DFT results

triclinic AuIn2LaO6 [P-1, No. 2]; MACE-MPA-0 (machine-learned potential); V/N 14.3 Å³/atom
cubic P2Sn [Pa-3, No. 205]; GGA-PBEsol; V/N 20.8 Å³/atom
orthorhombic AsIn3P2 [Imm2, No. 44]; DFT-LDA; V/N 25.5 Å³/atom
rhombohedral CsLaS2 [R3m, No. 160]; HISS; V/N 32.6 Å³/atom
SiO2 [Ibam]; vdW-DF3-opt2; V/N 12.8 Å³/atom; vs experiment: SiO2 (P3121): volume 12.62 Å³/atom (diffraction)
orthorhombic O8SnTi3 [C222, No. 21]; r²SCAN+D3(BJ)-ATM; V/N 12.0 Å³/atom
tetragonal C3Ti2W2 [I4/mmm, No. 139]; PET-OMat-S (machine-learned potential); V/N 11.7 Å³/atom
half-Heusler LuPdBi [F-43m]; PET-OMat-S (machine-learned potential); V/N 24.6 Å³/atom
tetragonal Mg5Se2Te3 [I-4m2, No. 119]; GGA-PBEsol; V/N 30.3 Å³/atom
monoclinic NiPdV4 [P2/m, No. 10]; SG4; V/N 12.7 Å³/atom
tetragonal NbV3 [P4/mmm, No. 123]; SevenNet-l3i5 (machine-learned potential); V/N 14.8 Å³/atom
CsCl-type iron monoaluminide; r2SCAN meta-GGA; V/N 11.6 Å³/atom; vs experiment: volume 12.32 Å³/atom (diffraction)
orthorhombic Al3As5B2 [Imm2, No. 44]; DFT-LDA; V/N 18.3 Å³/atom
cubic FeGeNi2 [Fm-3m, No. 225]; GGA-PBEsol; V/N 11.4 Å³/atom
tetragonal CaCoGe2Ru [I-4m2, No. 119]; HISS; V/N 16.9 Å³/atom
monoclinic AsCo2S2Sb [P21, No. 4]; GGA-PBEsol; V/N 14.9 Å³/atom
tetragonal AlH5K2 [P4/mmm, No. 123]; PBEsol+D3(BJ); V/N 14.1 Å³/atom
orthorhombic CGeSi4 [Imm2, No. 44]; GFN1-xTB (tight binding); V/N 18.1 Å³/atom
orthorhombic Au2Fr2SSe [Amm2, No. 38]; r2SCAN meta-GGA; V/N 37.3 Å³/atom
orthorhombic Al2Mo [Cmmm, No. 65]; r²SCAN-L; V/N 15.0 Å³/atom
Ruddlesden-Popper Ba2O4Zr, +1% uniaxial strain along [100]; r2SCAN meta-GGA; V/N 17.0 Å³/atom; vs experiment: unstrained Ba2O4Zr (I4/mmm): volume 17.16 Å³/atom (diffraction)
hexagonal Ba2Ge3Si [P-6m2, No. 187]; HISS+SOC; V/N 27.1 Å³/atom
cubic GaRh3 [Pm-3m, No. 221]; DFT-LDA; V/N 13.4 Å³/atom
TiAl3-type Ni3Ta, +2.4% biaxial strain in the (100) plane; GGA-PBEsol; V/N 12.1 Å³/atom; vs experiment: unstrained Ni3Ta (I4/mmm): volume 12.26 Å³/atom (diffraction)
monoclinic BiInS6Sb2 [Cm, No. 8], at 4 GPa; rVV10; V/N 23.2 Å³/atom
zinc blende cobalt mononitride, -3% uniaxial strain along [110]; DFT-LDA; V/N 9.0 Å³/atom
hexagonal Ga3Ti4 [P6/mmm, No. 191]; optB86b-vdW; V/N 15.5 Å³/atom
tetragonal As4BeMgSn2 [I-4, No. 82]; PET-OMAD-S (machine-learned potential); V/N 24.6 Å³/atom
monoclinic NaS3Tl [Cm, No. 8]; PET-MAD-S 1.6 (machine-learned potential); V/N 26.3 Å³/atom
tetragonal LaNRu2Si2 [I4/mmm, No. 139]; r2SCAN meta-GGA; V/N 16.0 Å³/atom
orthorhombic Co3Nb2Ni3 [C222, No. 21]; MACE-MPA-0 (machine-learned potential); V/N 12.5 Å³/atom
tetragonal GaInLi2Se4 [I-4, No. 82], +3% uniaxial strain along [001]; GGA-PBEsol; V/N 24.5 Å³/atom